Task: estimate the DFT (r2SCAN) result for Co4 Cu1 Zr1 (F-43m) (parallel spin alignment) (remark: doubtful).
Answer: average volume per atom 12.7 Å³/atom

Task: estimate the GAM result for As2 Ga2 In1 Sb1 (P3m1).
Answer: average volume per atom 29.2 Å³/atom

Q: What does DFT (r2SCAN) give for Ba2 Cd1 Pb7 (P-4m2)?
A: The average volume per atom is 35.7 Å³/atom.

Task: estimate the SevenNet-0 (machine-learned potential) result for Al6 Cu1 (I4/mmm) (-2.25% biaxial strain parallel to (001)).
Answer: average volume per atom 15.4 Å³/atom

Task: estimate the MACE-MPA-0 (machine-learned potential) result for Ba1 Ca1 Se3 Zn1 (P1) (P1 configuration, 61% heteroatomic pairs).
Answer: average volume per atom 29.2 Å³/atom

Task: estimate the MACE-MPA-0 (machine-learned potential) result for Sr3HfGeO7 (I4mm).
Answer: average volume per atom 13.9 Å³/atom

Q: What does DFT (r2SCAN) give for Ba1 K2 O4 Pt1 (I-4m2)?
A: The average volume per atom is 17.4 Å³/atom.

Task: estimate the DFT (PBEsol) result for D019 Fe3Sn (P63/mmc).
Answer: average volume per atom 13.2 Å³/atom
In experiments on Fe3Sn (P63/mmc), the volume is 13.98 Å³/atom (diffraction).

Q: What does DFT (PBEsol) give for chalcopyrite zinc silicon arsenide (-2.4% biaxial strain parallel to (110))?
A: The average volume per atom is 20.7 Å³/atom.

Task: estimate the DFT (r2SCAN) result for Zr6GeBi2 (P-62m) (P-62m order with 42% unlike pairs).
Answer: average volume per atom 22.8 Å³/atom

Q: What does DFT (PBEsol) give for Ba1 O6 Te1 W1 (P3)?
A: The average volume per atom is 16.1 Å³/atom.

Q: What does hybrid DFT (HSE06) give for Ca1 La2 O6 Zr1 (R-3)?
A: The average volume per atom is 14.9 Å³/atom.

Task: estimate the DFT (r2SCAN) result for F2 Hf2 Nb1 O8 V1 (Cm).
Answer: average volume per atom 16.3 Å³/atom

Q: What does DFT (r2SCAN) give for Sr2Au3AlSi4 (P-4m2)?
A: The average volume per atom is 19.8 Å³/atom.

Task: estimate the rev-vdW-DF2 result for Pt2 S2 Se4 Ta1 (P3m1).
Answer: average volume per atom 20.9 Å³/atom

Task: estimate the DFT (r2SCAN) result for LiMg3Hf4Co6 (Pm).
Answer: average volume per atom 15.6 Å³/atom

Q: What does PET-OMat-S (machine-learned potential) give for Cd3 S1 Se6 Zn4 (Cm) (-0.75% strain applied along the [010] axis)?
A: The average volume per atom is 25.5 Å³/atom.

Task: estimate the DFT (PBEsol) result for Ba2 Co1 Fe1 O6 (Fm-3m).
Answer: average volume per atom 11.7 Å³/atom

Q: What does hybrid DFT (HSE06) give for Nb1 Se4 Y1 (I41/a)?
A: The average volume per atom is 26.2 Å³/atom.

Task: estimate the DFT (r2SCAN) result for Ag1 Cd1 Cu1 Ge1 Se2 Te2 (P1).
Answer: average volume per atom 27.4 Å³/atom

Q: What does BEEF-vdW give for Co1 In1 Pt6 (P4/mmm) (remark: not the ground state)?
A: The average volume per atom is 16.0 Å³/atom.

Task: estimate the DFT (r2SCAN) result for Sn3CuAg2 (R-3c).
Answer: average volume per atom 21.7 Å³/atom

Task: estimate the hybrid DFT (HSE06) result for N2 Pb1 Si1 (I-42d).
Answer: average volume per atom 13.5 Å³/atom

Task: estimate the PET-MAD-S 1.6 (machine-learned potential) result for Fr2 Li1 Na1 Se2 (P-4m2) (-3% strain applied along the [100] axis).
Answer: average volume per atom 32.7 Å³/atom